DFT results

With GGA-PBE, we obtain for La2YAl3O9 [Cmmm] (+3% biaxial strain in the (001) plane) a volume of 11.2 Å³ per atom.
Calculations on SnSiO4 [P2] with MACE-MPA-0 (machine-learned potential) yield a volume of 14.8 Å³ per atom.
As measured, Pd2Si (P-62m) has a volume of 13.94 Å³/atom (diffraction). With GGA-PBE, we obtain for Pd2Si [P-62m, hexagonal] a volume of 14.4 Å³ per atom.
Calculations on CaZnO2 [P-4m2] with r2SCAN+rVV10 yield a volume of 12.7 Å³ per atom.
Calculations on ordered Y3Al0.5Ga0.5N4 [C2/m, monoclinic] with LDA yield a volume of 12.7 Å³ per atom.
With r2SCAN+D4, we obtain for Mg3SeTe2 [P3m1, trigonal] a volume of 30.7 Å³ per atom.
With PET-MAD-S 1.6+D3(BJ) (machine-learned potential), we obtain for Ga2AlN3 [P3m1, trigonal] (+2.4% [11-20] uniaxial strain) a volume of 11.1 Å³ per atom.
Calculations on PtNiAl3 [P3m1, trigonal] (under biaxial strain of -1% in the (11-20) plane) with GGA-PBEsol yield a volume of 14.6 Å³ per atom.